Simulation summary

## Li3Y2N3 (R-3m), temperature: 300
Boltzmann equation in PET-MAD, on a structure that the potential relaxed and DFT didn't results
orientationally averaged κph at T = 300 K from the BTE with MLIP force constants: 3.85 W m⁻¹ K⁻¹
largest principal value of the lattice thermal conductivity tensor at 300 K (machine learning interatomic potential, phonon BTE): 4.26 W m⁻¹ K⁻¹
MLIP-BTE phonon thermal conductivity at 300 K, minimised over all directions: 3.03 W m⁻¹ K⁻¹
MLIP-based Boltzmann-transport lattice thermal conductivity anisotropy (highest/lowest direction) at 300 K: 1.41
isotopically pure mean κL at 300 K (MLIP, BTE): 3.86 W m⁻¹ K⁻¹
mean relative phonon linewidth at 300 K (BTE, machine-learning potential): 5.3 %

## tetragonal Li2Th3Sb2O4 (I4/mmm, tetragonal), temperature: 300
Boltzmann equation in PET-MAD, on a structure that the potential relaxed and DFT didn't results
orientationally averaged κph at T = 300 K from the BTE with MLIP force constants: 6.72 W m⁻¹ K⁻¹
largest principal value of the lattice thermal conductivity tensor at 300 K (machine learning interatomic potential, phonon BTE): 8.26 W m⁻¹ K⁻¹
MLIP-BTE phonon thermal conductivity at 300 K, minimised over all directions: 3.64 W m⁻¹ K⁻¹
MLIP-based Boltzmann-transport lattice thermal conductivity anisotropy (highest/lowest direction) at 300 K: 2.27
isotopically pure mean κL at 300 K (MLIP, BTE): 6.90 W m⁻¹ K⁻¹
mean relative phonon linewidth at 300 K (BTE, machine-learning potential): 1.6 %

## orthorhombic Na3AlP2 (Ibam, orthorhombic), temperature: 300
Boltzmann equation in PET-MAD (on a structure that the potential relaxed and DFT didn't) results
orientationally averaged κph at T = 300 K from the BTE with MLIP force constants: 1.50 W m⁻¹ K⁻¹
largest principal value of the lattice thermal conductivity tensor at 300 K (machine learning interatomic potential, phonon BTE): 1.90 W m⁻¹ K⁻¹
MLIP-BTE phonon thermal conductivity at 300 K, minimised over all directions: 1.30 W m⁻¹ K⁻¹
MLIP-based Boltzmann-transport lattice thermal conductivity anisotropy (highest/lowest direction) at 300 K: 1.49
isotopically pure mean κL at 300 K (MLIP, BTE): 1.50 W m⁻¹ K⁻¹
mean relative phonon linewidth at 300 K (BTE, machine-learning potential): 4.8 %

## cubic ThNiSn (F-43m, cubic), temperature: 300
Boltzmann equation in PET-OMat (on a structure that the potential relaxed and DFT didn't) results
orientationally averaged κph at T = 300 K from the BTE with MLIP force constants: 5.00 W m⁻¹ K⁻¹
largest principal value of the lattice thermal conductivity tensor at 300 K (machine learning interatomic potential, phonon BTE): 5.00 W m⁻¹ K⁻¹
MLIP-BTE phonon thermal conductivity at 300 K, minimised over all directions: 5.00 W m⁻¹ K⁻¹
MLIP-based Boltzmann-transport lattice thermal conductivity anisotropy (highest/lowest direction) at 300 K: 1.00
isotopically pure mean κL at 300 K (MLIP, BTE): 5.00 W m⁻¹ K⁻¹
mean relative phonon linewidth at 300 K (BTE, machine-learning potential): 1.6 %

## La4Ac2O6Te3 (I4/mmm), temperature: 300
Boltzmann equation in PET-MAD, on a structure that the potential relaxed and DFT didn't results
orientationally averaged κph at T = 300 K from the BTE with MLIP force constants: 8.27 W m⁻¹ K⁻¹
isotopically pure mean κL at 300 K (MLIP, BTE): 8.47 W m⁻¹ K⁻¹
mean relative phonon linewidth at 300 K (BTE, machine-learning potential): 1.3 %
coherence fraction κC/κL at 300 K (MLIP, BTE): 2 %
four-phonon scattering fraction for heat-carrying phonons at 300 K (BTE, MLIP): 10 %
thermal-conductivity-weighted median phonon mean free path at 300 K from the BTE with a machine-learning interatomic potential: 34.3 nm

## zircon-type LuPO4 (I41/amd, tetragonal), temperature: 300
Boltzmann equation in PET-MAD, on a structure that the potential relaxed and DFT didn't results
orientationally averaged κph at T = 300 K from the BTE with MLIP force constants: 12.55 W m⁻¹ K⁻¹
largest principal value of the lattice thermal conductivity tensor at 300 K (machine learning interatomic potential, phonon BTE): 16.63 W m⁻¹ K⁻¹
MLIP-BTE phonon thermal conductivity at 300 K, minimised over all directions: 10.51 W m⁻¹ K⁻¹
MLIP-based Boltzmann-transport lattice thermal conductivity anisotropy (highest/lowest direction) at 300 K: 1.58
isotopically pure mean κL at 300 K (MLIP, BTE): 12.56 W m⁻¹ K⁻¹
mean relative phonon linewidth at 300 K (BTE, machine-learning potential): 1.3 %
experimental value: thermal conductivity 11.97 W/(m K) (polycrystal, 98% dense, 293 K, from thermal diffusivity and specific heat)

## orthorhombic MgB2C2 (Pbcn, orthorhombic), temperature: 300
Boltzmann equation in PET-MAD, on a structure that the potential relaxed and DFT didn't results
orientationally averaged κph at T = 300 K from the BTE with MLIP force constants: 30.06 W m⁻¹ K⁻¹
largest principal value of the lattice thermal conductivity tensor at 300 K (machine learning interatomic potential, phonon BTE): 40.94 W m⁻¹ K⁻¹
MLIP-BTE phonon thermal conductivity at 300 K, minimised over all directions: 10.38 W m⁻¹ K⁻¹
MLIP-based Boltzmann-transport lattice thermal conductivity anisotropy (highest/lowest direction) at 300 K: 3.95
isotopically pure mean κL at 300 K (MLIP, BTE): 33.90 W m⁻¹ K⁻¹
mean relative phonon linewidth at 300 K (BTE, machine-learning potential): 0.9 %

## Cs2SnAs2 (Ibam), temperature: 300
Boltzmann equation in PET-OMAD, on a structure that the potential relaxed and DFT didn't results
orientationally averaged κph at T = 300 K from the BTE with MLIP force constants: 0.51 W m⁻¹ K⁻¹
largest principal value of the lattice thermal conductivity tensor at 300 K (machine learning interatomic potential, phonon BTE): 0.92 W m⁻¹ K⁻¹
MLIP-BTE phonon thermal conductivity at 300 K, minimised over all directions: 0.25 W m⁻¹ K⁻¹
MLIP-based Boltzmann-transport lattice thermal conductivity anisotropy (highest/lowest direction) at 300 K: 3.74
isotopically pure mean κL at 300 K (MLIP, BTE): 0.51 W m⁻¹ K⁻¹
mean relative phonon linewidth at 300 K (BTE, machine-learning potential): 5.6 %

## monoclinic AlTaO4 (C2/m, monoclinic), temperature: 300
Boltzmann equation in PET-MAD, on a structure that the potential relaxed and DFT didn't results
orientationally averaged κph at T = 300 K from the BTE with MLIP force constants: 16.00 W m⁻¹ K⁻¹
largest principal value of the lattice thermal conductivity tensor at 300 K (machine learning interatomic potential, phonon BTE): 21.63 W m⁻¹ K⁻¹
MLIP-BTE phonon thermal conductivity at 300 K, minimised over all directions: 12.91 W m⁻¹ K⁻¹
MLIP-based Boltzmann-transport lattice thermal conductivity anisotropy (highest/lowest direction) at 300 K: 1.68
isotopically pure mean κL at 300 K (MLIP, BTE): 16.01 W m⁻¹ K⁻¹
mean relative phonon linewidth at 300 K (BTE, machine-learning potential): 1.5 %
experimental value: thermal conductivity 3.9 W/(m K) (polycrystal, 94.5% dense, 298 K, laser flash with DSC heat capacity)

## Tl2Cu2Sn3Se8 (C2/m), temperature: 300
Boltzmann equation in PET-MAD, on a structure that the potential relaxed and DFT didn't results
orientationally averaged κph at T = 300 K from the BTE with MLIP force constants: 0.69 W m⁻¹ K⁻¹
largest principal value of the lattice thermal conductivity tensor at 300 K (machine learning interatomic potential, phonon BTE): 0.96 W m⁻¹ K⁻¹
MLIP-BTE phonon thermal conductivity at 300 K, minimised over all directions: 0.24 W m⁻¹ K⁻¹
MLIP-based Boltzmann-transport lattice thermal conductivity anisotropy (highest/lowest direction) at 300 K: 3.92
isotopically pure mean κL at 300 K (MLIP, BTE): 0.70 W m⁻¹ K⁻¹
mean relative phonon linewidth at 300 K (BTE, machine-learning potential): 3.7 %

## LiN (R-3m), temperature: 300
Boltzmann equation in PET-MAD (on a structure that the potential relaxed and DFT didn't) results
orientationally averaged κph at T = 300 K from the BTE with MLIP force constants: 2.50 W m⁻¹ K⁻¹
largest principal value of the lattice thermal conductivity tensor at 300 K (machine learning interatomic potential, phonon BTE): 2.50 W m⁻¹ K⁻¹
MLIP-BTE phonon thermal conductivity at 300 K, minimised over all directions: 2.40 W m⁻¹ K⁻¹
MLIP-based Boltzmann-transport lattice thermal conductivity anisotropy (highest/lowest direction) at 300 K: 1.06
isotopically pure mean κL at 300 K (MLIP, BTE): 2.50 W m⁻¹ K⁻¹
mean relative phonon linewidth at 300 K (BTE, machine-learning potential): 8.0 %

## monoclinic Ho2YSbO3 (C2/m, monoclinic), temperature: 300
Boltzmann equation in PET-OMat, on a structure that the potential relaxed and DFT didn't results
orientationally averaged κph at T = 300 K from the BTE with MLIP force constants: 1.57 W m⁻¹ K⁻¹
largest principal value of the lattice thermal conductivity tensor at 300 K (machine learning interatomic potential, phonon BTE): 1.99 W m⁻¹ K⁻¹
MLIP-BTE phonon thermal conductivity at 300 K, minimised over all directions: 1.17 W m⁻¹ K⁻¹
MLIP-based Boltzmann-transport lattice thermal conductivity anisotropy (highest/lowest direction) at 300 K: 1.70
isotopically pure mean κL at 300 K (MLIP, BTE): 1.57 W m⁻¹ K⁻¹
mean relative phonon linewidth at 300 K (BTE, machine-learning potential): 6.7 %

## B1 PbTe, temperature: 300
Boltzmann equation in PET-OMAD, on a structure that the potential relaxed and DFT didn't results
orientationally averaged κph at T = 300 K from the BTE with MLIP force constants: 2.57 W m⁻¹ K⁻¹
largest principal value of the lattice thermal conductivity tensor at 300 K (machine learning interatomic potential, phonon BTE): 2.57 W m⁻¹ K⁻¹
MLIP-BTE phonon thermal conductivity at 300 K, minimised over all directions: 2.57 W m⁻¹ K⁻¹
MLIP-based Boltzmann-transport lattice thermal conductivity anisotropy (highest/lowest direction) at 300 K: 1.00
isotopically pure mean κL at 300 K (MLIP, BTE): 2.57 W m⁻¹ K⁻¹
mean relative phonon linewidth at 300 K (BTE, machine-learning potential): 5.4 %
experimental value: thermal conductivity 2.3 W/(m K) (300 K, lattice part)

## tetragonal SrB2S4 (I422, tetragonal), temperature: 300
Boltzmann equation in PET-MAD, on a structure that the potential relaxed and DFT didn't results
orientationally averaged κph at T = 300 K from the BTE with MLIP force constants: 8.95 W m⁻¹ K⁻¹
largest principal value of the lattice thermal conductivity tensor at 300 K (machine learning interatomic potential, phonon BTE): 20.12 W m⁻¹ K⁻¹
MLIP-BTE phonon thermal conductivity at 300 K, minimised over all directions: 3.36 W m⁻¹ K⁻¹
MLIP-based Boltzmann-transport lattice thermal conductivity anisotropy (highest/lowest direction) at 300 K: 5.99
isotopically pure mean κL at 300 K (MLIP, BTE): 9.34 W m⁻¹ K⁻¹
mean relative phonon linewidth at 300 K (BTE, machine-learning potential): 1.4 %

## tetragonal BiGaO4 (I41md, tetragonal), temperature: 300
Boltzmann equation in PET-MAD, on a structure that the potential relaxed and DFT didn't results
orientationally averaged κph at T = 300 K from the BTE with MLIP force constants: 10.35 W m⁻¹ K⁻¹
largest principal value of the lattice thermal conductivity tensor at 300 K (machine learning interatomic potential, phonon BTE): 13.18 W m⁻¹ K⁻¹
MLIP-BTE phonon thermal conductivity at 300 K, minimised over all directions: 8.93 W m⁻¹ K⁻¹
MLIP-based Boltzmann-transport lattice thermal conductivity anisotropy (highest/lowest direction) at 300 K: 1.48
isotopically pure mean κL at 300 K (MLIP, BTE): 10.38 W m⁻¹ K⁻¹
mean relative phonon linewidth at 300 K (BTE, machine-learning potential): 1.7 %

## tetragonal K3Sr2As3 (I-42m, tetragonal), temperature: 300
Boltzmann equation in PET-MAD, on a structure that the potential relaxed and DFT didn't results
orientationally averaged κph at T = 300 K from the BTE with MLIP force constants: 0.69 W m⁻¹ K⁻¹
largest principal value of the lattice thermal conductivity tensor at 300 K (machine learning interatomic potential, phonon BTE): 0.81 W m⁻¹ K⁻¹
MLIP-BTE phonon thermal conductivity at 300 K, minimised over all directions: 0.45 W m⁻¹ K⁻¹
MLIP-based Boltzmann-transport lattice thermal conductivity anisotropy (highest/lowest direction) at 300 K: 1.82
isotopically pure mean κL at 300 K (MLIP, BTE): 0.69 W m⁻¹ K⁻¹
mean relative phonon linewidth at 300 K (BTE, machine-learning potential): 3.5 %